Computed values

DFT (PBEsol) gives NiHf3Si4 (Pm) (ε_biax = +1.5% in the (010) plane) a lattice constant a of 5.159 angstrom, a b of 3.719 angstrom, a cell parameter along the c axis of 6.807 angstrom, a crystallographic density D_x of 9.145 g/cm³, a ⟨d_NN⟩ of 2.473 angstrom and a shortest Hf–neighbor distance in the first coordination shell of 2.629 angstrom.
DFT (PBE) gives MnSe (R-3m) (at 4 GPa) a lattice constant a of 3.755 angstrom, a cell parameter along the c axis of 9.156 angstrom, a crystallographic density D_x of 5.967 g/cm³, a ⟨d_NN⟩ of 2.651 angstrom, a shortest Se–neighbor distance in the first coordination shell of 2.651 angstrom and a longest Se bond length in the first coordination shell of 2.651 angstrom. In the lab, MnSe (Fm-3m) at ambient pressure shows a density of 5.45 g/cm³.
DFT (PBE) predicts that In2Sc3N5 (I4/mmm) (uniaxial [001] strain of +0.75%) has a lattice constant a of 3.237 angstrom, a cell parameter along the c axis of 23.33 angstrom, a crystallographic density D_x of 5.904 g/cm³, a ⟨d_NN⟩ of 2.261 angstrom, a shortest Sc–neighbor distance in the first coordination shell of 2.220 angstrom and a longest Sc bond length in the first coordination shell of 2.350 angstrom.
DFT (PBEsol) gives hexagonal CdSe (uniaxial [0001] strain of -2%) a lattice constant a of 4.324 angstrom, a cell parameter along the c axis of 6.872 angstrom, a crystallographic density D_x of 5.713 g/cm³, a ⟨d_NN⟩ of 2.623 angstrom, a shortest Cd–neighbor distance in the first coordination shell of 2.623 angstrom and a longest Cd bond length in the first coordination shell of 2.625 angstrom. When unstrained CdSe (P63mc) is measured, a = 6.05 Å. When unstrained CdSe (cadmoselite, P63mc) is measured, the density is 5.6738 g/cm³ (X-ray density).
DFT (PBE) predicts that V3IrO6 (R3m) has a lattice constant a of 6.076 angstrom, a cell parameter along the c axis of 19.72 angstrom, a crystallographic density D_x of 3.484 g/cm³, a ⟨d_NN⟩ of 1.763 angstrom, a shortest O–neighbor distance in the first coordination shell of 1.705 angstrom and a longest O bond length in the first coordination shell of 1.833 angstrom.
DFT (PBE) predicts that In2GaAl5N8 (P3m1) (+0.8% biaxial strain in the (0001) plane) has a lattice constant a of 3.267 angstrom, a cell parameter along the c axis of 21.10 angstrom, a crystallographic density D_x of 4.650 g/cm³, a ⟨d_NN⟩ of 1.937 angstrom, a shortest Ga–neighbor distance in the first coordination shell of 1.951 angstrom and a longest Ga bond length in the first coordination shell of 1.990 angstrom.
PBE+U gives Fe4PbBaO8 (Imm2) a lattice constant a of 8.550 angstrom, a b of 9.643 angstrom and a cell parameter along the c axis of 5.331 angstrom.
DFT (PBEsol) gives ScYSi2O7 (C2) a lattice constant a of 6.690 angstrom, a b of 8.672 angstrom, a cell parameter along the c axis of 4.696 angstrom, a crystallographic density D_x of 3.759 g/cm³, a ⟨d_NN⟩ of 1.731 angstrom and an angle between the a and c axes of the conventional cell of 101.6 °.
DFT (PBEsol) predicts that Ti2ZrHfO8 (C222) has a lattice constant a of 5.491 angstrom, a b of 10.08 angstrom, a cell parameter along the c axis of 5.492 angstrom, a crystallographic density D_x of 5.389 g/cm³, a ⟨d_NN⟩ of 1.979 angstrom and a shortest Zr–neighbor distance in the first coordination shell of 2.027 angstrom.
r2SCAN meta-GGA gives chalcopyrite-type ZnGeP2 (ε_biax = -2% in the (001) plane) a lattice constant a of 5.333 angstrom, a cell parameter along the c axis of 10.92 angstrom, a crystallographic density D_x of 4.278 g/cm³, a ⟨d_NN⟩ of 2.323 angstrom, a shortest P–neighbor distance in the first coordination shell of 2.319 angstrom and a longest P bond length in the first coordination shell of 2.336 angstrom. When unstrained ZnGeP2 (chalcopyrite, I-42d) is measured, a = 5.465, c = 10.771 Å (298 K) and the density is 4.18 g/cm³ (298 K, X-ray).
DFT (PBE) gives Hf2SnGeO8 (Immm) (-1.6% biaxial strain in the (001) plane) a lattice constant a of 6.212 angstrom, a b of 6.628 angstrom, a cell parameter along the c axis of 6.818 angstrom, a crystallographic density D_x of 8.002 g/cm³, a ⟨d_NN⟩ of 1.972 angstrom and a shortest Sn–neighbor distance in the first coordination shell of 2.005 angstrom.
DFT (PBE) predicts that IrO2 (P42/mnm) (ε_biax = -1.5% in the (001) plane) has a lattice constant a of 4.472 angstrom, a cell parameter along the c axis of 3.219 angstrom, a crystallographic density D_x of 11.56 g/cm³, a ⟨d_NN⟩ of 1.962 angstrom, a shortest Ir–neighbor distance in the first coordination shell of 1.962 angstrom and a longest Ir bond length in the first coordination shell of 2.008 angstrom. Measurements on unstrained IrO2 (P42/mnm) find a = 4.498 Å (powder, X-ray diffraction) and a density of 11.7 g/cm³.
DFT (PBE) gives Rh2Fe3Ca8 (Pm-3m) a lattice constant a of 7.059 angstrom.
r2SCAN meta-GGA gives TaNbW2As8 (Cm) (-1% biaxial strain in the (100) plane) a lattice constant a of 13.68 angstrom, a b of 3.355 angstrom, a cell parameter along the c axis of 9.134 angstrom, a crystallographic density D_x of 9.899 g/cm³, a ⟨d_NN⟩ of 2.562 angstrom and a shortest As–neighbor distance in the first coordination shell of 2.429 angstrom.
DFT (PBE) predicts that MnAu4O4 (I-42m) (uniaxial [001] strain of -1.5%) has a lattice constant a of 8.402 angstrom, a cell parameter along the c axis of 4.156 angstrom, a crystallographic density D_x of 10.26 g/cm³, a ⟨d_NN⟩ of 1.981 angstrom, a shortest O–neighbor distance in the first coordination shell of 1.668 angstrom and a longest O bond length in the first coordination shell of 1.668 angstrom.
DFT-LDA predicts that ZrWO5 (I4mm) (at 7.5 GPa) has a lattice constant a of 5.262 angstrom, a cell parameter along the c axis of 9.180 angstrom, a crystallographic density D_x of 4.640 g/cm³, a ⟨d_NN⟩ of 1.837 angstrom, a shortest Zr–neighbor distance in the first coordination shell of 1.943 angstrom and a longest Zr bond length in the first coordination shell of 1.982 angstrom.